First-principles data

B19 AuTi in Pmma, (001) plane strained biaxially by +0.5%
functional: AM05
density of states within about 0.2 eV of the Fermi energy: 1.108 states/eV per atom
average Fermi velocity: 2.871 10⁵ m/s
spin polarisation in the vicinity of the Fermi level: 10.13 %
largest on-site spin moment: 0.403 μB
strain energy per atom: 0.748 meV/atom
mean in-plane stress (negative in compression): 1.202 GPa
experimental value: unstrained AuTi (orthorhombic Pmma): ordered moment 0.15 μB (for Ti, neutron diffraction)

W2Mo4RuAg intermetallic in Pmmm
functional: optPBE-vdW
density of states within about 0.2 eV of the Fermi energy: 1.135 states/eV per atom

diindium pentatelluride(I)
functional: rVV10
incompressibility: 21 GPa

CuSSb in C2/m, at 3 gigapascals
functional: vdW-DF2
atomic volume: 22.9 Å³/atom

AgCNS in Pnnm, (001) plane strained biaxially by -0.75%
functional: MACE-MPA-0 (machine-learned potential)
strain energy per atom: 0.245 meV/atom
mean in-plane stress (negative in compression): -0.251 GPa

iron oxide Fe2O5 in C2/m
functional: DFT (PBEsol)
remark: not the ground state
mean bond length between the Fe site and its 6 nearest neighbours: 1.819 Å

AsCdGaS in R3m
functional: HSE06 hybrid DFT
calculated E_g: 1.42 eV

aluminum diboride (AlB2) in P6/mmm
functional: r2SCAN meta-GGA
atomic volume: 8.4 Å³/atom